Calculated properties

r2SCAN run on B₆LiSi₁₁ (Cmce) finished: E_f = 0.0 eV atom⁻¹
r2SCAN run on strontium metagermanate (SrGeO₃) (P1̄) finished: E_f = -2.5 eV atom⁻¹
r2SCAN run on Bi₂Mg₂Th (P3̄m1) finished: E_f = -0.3 eV atom⁻¹
r2SCAN+rVV10 run on GeInSn₃Te₅ (Cm) finished: E_f = -0.2 eV atom⁻¹
r2SCAN run on La₂Mo₂O₁₂TlV (C2/c) finished: E_f = -2.7 eV atom⁻¹
r2SCAN run on BeP₂Si (P4̄m2) finished: E_f = -0.4 eV atom⁻¹
r2SCAN run on Al₇NdO₁₈Sr₆ (R3̄) finished: E_f = -3.2 eV atom⁻¹
r2SCAN+rVV10 run on LaSe₂Tl (Fd3̄m) finished: E_f = -1.6 eV atom⁻¹
r2SCAN+rVV10 run on PSe₄Y (P1̄) finished: E_f = -1.0 eV atom⁻¹
HSE06 run on FMgPSr (P4/nmm) finished: E_f = -2.2 eV atom⁻¹
r2SCAN run on Al₁₂O₁₉Ra (P6₃mc) finished: E_f = -3.3 eV atom⁻¹
HSE06 run on hafnium(IV) oxide (HfO₂) (P4₂/nmc) finished: E_f = -3.6 eV atom⁻¹ [experiment: HfO2 (phase not stated): formation enthalpy -273.6 kcal/mol (298.15 K, combustion calorimetry)]
r2SCAN run on BiRbSn (P6₃mc) finished: E_f = -0.4 eV atom⁻¹
r2SCAN run on monoclinic zinc diarsenide finished: E_f = -0.2 eV atom⁻¹ [experiment: formation enthalpy -7.6 kcal/mol, or -0.11 eV/atom (298 K)]
r2SCANh run on α-bismuth iron oxide finished: E_f = -1.5 eV atom⁻¹
r2SCAN run on BGdO₅Si (P2₁/c) finished: E_f = -3.1 eV atom⁻¹
r2SCAN run on O₄PtSn (I4/m) finished: E_f = -1.2 eV atom⁻¹
r2SCAN run on PdSc₂Th (Cmcm) finished: E_f = -0.4 eV atom⁻¹
r2SCAN run on CuInS2 (Pmc21) finished: E_f = -0.6 eV atom⁻¹ [experiment: CuInS2 (I-42d): formation enthalpy -222 kJ/mol, or -0.574 eV per atom (give or take 0.034, from 902 to 1,110 K, by Knudsen-cell mass spectrometry)]
r2SCAN+rVV10 run on HfNbRe2 (Fm-3m) finished: E_f = -0.4 eV atom⁻¹
r2SCAN run on Al2Mo3O12 (Ia-3d) finished: E_f = -2.4 eV atom⁻¹
r2SCAN run on NaVMo2Se6 (P63/mcm) finished: E_f = -0.9 eV atom⁻¹
r2SCAN+rVV10 run on Rb2Sn2O3 (R-3m) finished: E_f = -1.6 eV atom⁻¹
r2SCAN+rVV10 run on silver indium ditelluride (AgInTe₂) (I4̄2d) finished: E_f = -0.3 eV atom⁻¹ [experiment: formation enthalpy -123 kJ/mol, or -0.3187 eV/atom]